Calculated properties

According to LDA (VWN), EuAgTeF in P4/nmm has a largest spin moment on one atom of 6.792 μB.

At the DFT-PBEsol level, AlGaNSb in Pmc21 (remark: without LO-TO splitting) shows a top optical phonon of 719 cm⁻¹.

At the DFT (r2SCAN) level, the Y-Zn-In compound Y2ZnIn in P4/mmm shows a volume of 24.5 Å³ per atom.

According to SG4, cadmium copper indium selenide (Cd2CuInSe4) in Cm has a volume of 26.1 Å³ per atom.

According to GFN1-xTB (tight binding), SnCSi6 in Pmm2 has a bulk modulus of 93 GPa.

According to DFT (r2SCAN), HgCd2SeTe2 in Cm has a mean electron mass of 0.05 electron masses.

According to r2SCAN+D3(BJ), ordered Sr0.5Ca0.5I2 in P2/m (+2% biaxial strain in the (100) plane, other dimensions held) has a lowest optical phonon at the zone centre (negative if imaginary) of 35.11 cm⁻¹.

At the DFT-PBEsol level, the Au-Ga compound AuGa in P63/mmc shows a volume of 18.4 Å³ per atom. When AuGa (Pnma) is measured, the volume is 17.14 Å³/atom (diffraction).

According to DFT (r2SCAN), PbCdZn6Se8 in P-42m has an energy of formation of -0.72 eV per atom.

According to DFT (LDA), GaP in P-6m2 has an energy of formation of 0.08 eV per atom. Experimentally, GaP (F-43m) has a formation enthalpy of -103.8 kJ/mol (from red phosphorus).

According to DFT-PBEsol, Rb2HgF5 in P4/mmm has a calculated band gap of 0.00 eV.

According to hybrid DFT (HSE06), CaRb2Cl2I2 in I4/mmm (-1% biaxial strain in the (001) plane) has a calculated band gap of 5.23 eV.

According to DFT (r2SCAN), InNbO4 (indium orthoniobate) in F-43m (remark: without LO-TO splitting) has a top optical phonon of 991 cm⁻¹. Experiment gives InNbO4 (P2/c) a highest zone-centre phonon of 817 cm⁻¹ (powder, Raman spectroscopy).

At the hybrid DFT (HSE06) level, the Mo-Bi compound Mo3Bi in Pm-3n (remark: doubtful) shows a density of states within about 0.2 eV of the Fermi level of 0.442 states/eV per atom.

At the DFT (r2SCAN) level, Na2ThAs2 in P-3m1 (-1.2% biaxial strain in the (11-20) plane) (remark: without LO-TO splitting) shows a top optical phonon of 204 cm⁻¹.

According to HISS+SOC, ordered Si0.75Ge0.25O2 in R-3 has a calculated band gap of 6.08 eV.